Crystal	Symmetry	System	lab value	Theory	Remark	Result
tetragonal GeO2	-	-	band gap 4.68 eV (rutile)	HSE06@PBE	-	calculated maximum gap around the Fermi energy 3.413 eV; calculated electronic gap between occupied and empty levels 3.413 eV
TaWMo2N4	P3m1	neutral tantalum vacancy (V_Ta), 32-atom supercell	-	PBEsol	-	near-Fermi-level density of states (DOS, window half-width ≈ 0.4 eV) 0.338 states/eV per atom
ordered Mg0.2Cd0.2Zn0.6S (11-20) surface	R3m	3.8 Å thick layer	-	WC	-	electron affinity χ 3.2 eV
LiCrPBr	P3m1	-	-	PBEsol	without LO-TO splitting	maximum zone-center phonon frequency (no LO-TO splitting) 362 1/cm
ordered AlP0.2As0.8	R3m	-	-	PBE	-	wavenumber of the lowest-lying optical phonon at the Brillouin zone centre (negative if imaginary) 52.91 1/cm
tetragonal BaNi2As2	I4/mmm	-	-	PBE	-	formation energy -0.7 eV atom⁻¹
VSn2S3Se3	Cm	-	-	LDA	-	magnetic moment per atom 0.0 μB/atom
lautite (CuAsS)	-	(010) face, 7.5 Å thick layer	-	SevenNet-0 (machine-learned potential)	-	γ_surf 0.3 J m⁻²
tetragonal SrHfO3	I4/mcm	-	-	PBE	-	volume 14 Å3/atom
ordered Hf0.5Ti0.5Se2	Pc	nitrogen on the selenium site (N_Se) (site 3 of 4), 1 out of 16	-	r²SCAN	-	substitution energy 1.1 eV
ordered Cd0.5Hg0.5Te0.125S0.375Se0.5	R3m	-	-	Stillinger-Weber (force field)	-	volume 27 Å3/atom
Cd6Se2STe3	P31m	-	-	Stillinger-Weber (force field)	-	polycrystalline shear modulus in the Voigt-Reuss-Hill approximation 24.99 GPa; Young's modulus (Voigt–Reuss–Hill average) 63.86 GPa; highest zone-center phonon frequency of the computed cell 333.9 1/cm; energy relative to the composition-weighted average of Cd2STe and Cd2SeTe in their P3m1 forms -0.645 meV atom⁻¹; Hill-averaged Poisson ratio 0.278; polycrystalline longitudinal elastic wave velocity vl 3.770 km s⁻¹
ordered Ga0.75Al0.25N	P3m1	sulfur on the nitrogen site (S_N) (site 3 of 4), 1 out of 16	-	SevenNet-l3i5 (machine-learned potential)	-	substitution energy 2.0 eV
rhombohedral BiFeO3	R3c	-	volume 12.48 Å³/atom (diffraction)	CHGNet 0.3.0 (machine-learned potential)	not the ground state	volume 13 Å3/atom
Hf2NiPtGe2	P-4m2	-	-	PBEsol	-	volume 18 Å3/atom
GaAl2As3	Imm2	neutral As vacancy (next to 3 Al and 1 Ga), 30-atom cell, from the pure elements	-	PBE	doubtful: it includes the strain energy of another functional's geometry	E_f 3.6 eV
Hf3SnS6Se2	-	2D sheet	-	HSE06	doubtful: it includes the strain energy of another functional's geometry	mixing energy relative to isostructural Sn2S3Se and Hf2S3Se sheets 38.53 meV atom⁻¹
FeCu	P4/mmm	-	FeCu (alloy, Fm-3m): saturation moment per atom 1.162 μB (0 K, saturation magnetization)	RPBE	-	magnetic moment per atom 1.3 μB/atom
Ge2N2O (010) surface	Cmc21	8.7 Å thick layer	-	PBEsol	-	γ_surf 1.6 J m⁻²
ordered Ta0.25Nb0.75P	P1	neutral niobium vacancy (V_Nb) (site 1 of 3), 24-atom supercell	-	PBEsol	-	average outward displacement of the defect's nearest neighbors -0.043 angstrom; largest displacement magnitude among host-lattice atoms 0.078 angstrom
cubic Mg2Sn (110) surface	-	14.3 Å thick layer	-	LDA	doubtful: it includes the strain energy of another functional's geometry	γ_surf 0.7 J m⁻²
MnZn (110) surface	Pm-3m	8.3 Å thick layer	-	PBEsol	-	magnetic moment per atom 1.6 μB/atom
rocksalt LiF	-	-	band gap 13.7 eV (rock salt, mostly low-temperature values)	GW (G₀W₀@PBE)	-	calculated band gap 13.6 eV
ordered In0.5Ga0.5N	R-3m	-	-	r²SCAN	-	formation energy 0.0 eV atom⁻¹